First-principles data

EAM (force field) gives FePd4Ni4 in C2/m (+2% biaxial strain in the (100) plane, other dimensions held) an E_strained − E_unstrained of 11.01 meV atom⁻¹ and an average of the two in-plane principal stresses (tension taken as positive) of 6.547 GPa.

vdW-DF3-opt2 predicts that HfWTi₂Si₄ in Pmm2, No. 25 (external pressure of 12 GPa) has an average volume per atom of 14.5 Å³ per atom.

PBEsol predicts that Ti₂Te in Cmcm, No. 63 has a unit-cell edge length a of 3.533 Å, a unit cell dimension b of 13.31 Å, a c-axis lattice parameter of 4.504 Å, a density ρ of 7.003 g/cm3 and a mean NN distance of 2.807 Å.

r²SCAN predicts that C₇H₅P in Pc, No. 7 (+0.5% uniaxial deformation along [010]) (remark: doubtful: the cell may not be fully relaxed) has a calculated VBM–CBM gap of 3.18 eV.

PBEsol gives InAl₄P₂As₃ in I4̄m2, No. 119 an average volume per atom of 22.8 Å³ per atom.

rSCAN gives elpasolite Cs₂NaYBr₆ ((001) biaxial strain, ε = +0.8%) an electron effective mass of 1.36 mₑ.

PBEsol predicts that MnGe2SeTe2 in I4/mmm (remark: not the ground state) has a magnetization M of 0.83 μB per atom.

rVV10 predicts that CdGeTe in P3m1 (remark: without LO-TO splitting) has a maximum zone-center phonon frequency (no LO-TO splitting) of 133 cm^-1.

HSE06 gives Cd₅HgS₅Te in P3m1, No. 156 a calculated E_g^dir of 0.535 eV and a reciprocal of the direction-averaged inverse hole effective mass of 0.341 mₑ.

HISS predicts that ZrPdSi in Pnma has a calculated VBM–CBM gap of 0.00 eV.

HSE06 gives Ca3ZnO in Pm-3m (+1% biaxial strain in the (110) plane) a calculated VBM–CBM gap of 0.00 eV.

rVV10 gives C7H8As2O2 in Cc an electron effective mass of 0.84 mₑ.

vdW-DF3-opt1 predicts that LaCuAuSn₂ in I4̄m2, No. 119 has an average volume per atom of 22.8 Å³ per atom.

PBEsol predicts that Co₂Ag₂Ir₃ in Cm, No. 8 ((001) biaxial strain, ε = -1.6%) has a unit-cell edge length a of 9.036 Å, a unit cell dimension b of 2.650 Å, a c-axis lattice parameter of 7.955 Å, a density ρ of 15.91 g/cm3, a mean NN distance of 2.546 Å and a minimum distance from Ir to its nearest neighbors of 2.502 Å.

SevenNet-l3i5 (machine-learned potential) predicts that HfTiNi₂Si₂ in Amm2, No. 38 (remark: doubtful: it relaxed to a cell whose proportions differ from the given one's by over 8%) has a compression modulus of 167 GPa.

PBEsol predicts that Au₂CdSiS₄ in I4̄2m, No. 121 has a formation energy per atom of -0.30 eV per atom.

PBEsol predicts that KSbF6 in Fm-3m (+0.5% uniaxial strain along [001]) has a low-frequency dielectric constant of 3.2.

PBEsol predicts that CoGaAl₂ in Cmcm, No. 63 ((010) biaxial strain, ε = -2%) has an average volume per atom of 13.5 Å³ per atom.

r²SCAN gives Na₂LaInSe₄ in P2/m, No. 10 a calculated E_g^dir of 0.991 eV.

MACE-MPA-0 (machine-learned potential) predicts that hexagonal Mn₃Sn in P6₃/mmc, No. 194 has a compression modulus of 82 GPa. Measurements on it find a bulk modulus of 64.5 GPa (hexagonal kagome, antiferromagnetic, single crystal, 300 K, resonant ultrasound spectroscopy).

LDA gives KTlCdSnSe₄ in I222, No. 23 a reciprocal of the direction-averaged inverse hole effective mass of 0.999 mₑ.

TASK gives Ag₄TeS₅ in I4/m, No. 87 (external pressure of 7.5 GPa) a density of states within about 0.2 eV of the Fermi energy of 0.418 states/eV per atom.

r2SCAN+D3(BJ) gives Bi2Te3-type In₂Te₃ (external pressure of 1 GPa) a volumetric strain of -2.764 %.

r²SCAN gives LiCrTe₂ in P3̄m1, No. 164 (up-up-down spin configuration) a maximum atom-resolved spin moment of 3.046 Bohr magnetons and an E − E(FM start) of -1.974 meV per Cr atom. When LiCrTe2 (P-3m1) is measured, the ordered moment is 3.09 μB (for Cr, 1.8 K, neutron powder diffraction).

HLE17 gives CsAlS₂ in C2/c, No. 15 (-1.5% uniaxial deformation along [010]) an electron effective mass of 0.40 mₑ.

r2SCAN+D3(BJ) gives C₁₂H₂₄N₂S₂ in P1̄, No. 2 (external pressure of 1.5 GPa) a reciprocal of the direction-averaged inverse hole effective mass of 7.170 mₑ.

r²SCAN predicts that GeSb₂Te₄ in R3̄m, No. 166 ((0001) biaxial strain, ε = +4.5%) has a density of states within about 0.2 eV of the Fermi energy of 0.476 states/eV per atom and an average of the two in-plane principal stresses (tension taken as positive) of 1.932 GPa.

r2SCAN+SOC predicts that TaTiCo₃Cu in R3m, No. 160 has a density of states within about 0.2 eV of the Fermi energy of 1.145 states/eV per atom.

r²SCAN predicts that Ca₂PtAu in Amm2, No. 38 (+1.2% uniaxial deformation along [100]) has a density of states within about 0.2 eV of the Fermi energy of 0.334 states/eV per atom, a Fermi-surface average of v_F of 7.079 10⁵ m/s, an E_strained − E_unstrained of 0.526 meV atom⁻¹ and a uniaxial tensile stress (negative in compression) of 0.654 GPa.

PET-OMat-S+D3(BJ) (machine-learned potential) gives Sc2In2SeS5 in Cm a compression modulus of 38 GPa.

PBEsol predicts that PtCoCu₆ in P4/mmm, No. 123 (under biaxial strain of +2.4% in the (001) plane, other dimensions fixed) (remark: doubtful) has an E_strained − E_unstrained of 14.70 meV atom⁻¹.

vdW-DF-C09 predicts that W₅Mn₃ in P4/mmm, No. 123 has a magnetization M of 0.35 μB per atom.